DFT results

- HfTaC2 (No. 166): DFT (PBE) mean density of states in a window of roughly ±0.4 eV centred on EF 0.264 states/eV per atom
- GeF2 (germanium difluoride) (No. 92): DFT (PBE) volume 18.9 A^3/atom [experimental value: GeF2 (P212121): volume 16.73 Å³/atom (diffraction)]
- SrNi2As2 (I4/mmm), neutral Sr vacancy, 25-atom cell: DFT (PBE) mean outward displacement of first-shell atoms from the defect site -0.004 Å, largest displacement magnitude among host-lattice atoms 0.066 Å
- InAlSb2 (R3m), neutral Sb vacancy (next to 3 Al and 1 In), 28-atom cell: DFT (PBE) (remark: doubtful: the moment doesn't fit the electron count, so bands are partly filled on this k-mesh) total magnetic moment per cell 0.751 μ_B, highest spin magnetic moment among all atomic sites 0.290 μ_B
- TaSiC2 (No. 186): DFT (PBE) a-axis length 3.212 Å, lattice parameter c 11.13 Å, ρ 7.782 g/cm³, average nearest-neighbour interatomic distance 1.969 Å, smallest interatomic separation 1.937 Å
- LuThAl6 (No. 187): r2SCAN+SOC formation energy -0.42 eV atom⁻¹
- NaLaTi2O6 (sodium lanthanum titanate) (No. 121), (100) surface plane, 10.9 Å film: PBEsol+U ionisation energy 6.16 eV
- ZrTiO4 (zirconium titanate) (No. 119), Sc substituting for Ti, under -1% of biaxial strain in the (001) plane, 1 in 5: DFT-LDA a-axis length 3.822 Å, lattice parameter c 10.29 Å, mean dopant-site bond length (CN = 6) 2.056 Å, ΔV_atom/V_atom 1.182 %
- TaNbN2 (No. 44): PET-OMAD-S (machine-learned potential) modulus of rigidity (Hill average) 196.2 GPa, VRH Young's modulus 485.4 GPa
- Si3CGe2 (No. 44): PET-MAD-S 1.6 (machine-learned potential) volume 16.9 A^3/atom
- Zn2STe (No. 156), (11-20) surface plane, 6.1 Å film: DFT (PBEsol) electron affinity χ 3.54 eV
- ZnO (zinc oxide), (10-10) surface plane, 11.2 Å film: DFT (PBE) electron affinity χ 4.86 eV [experimental value: electron affinity 4.6 eV ((10-10) face)]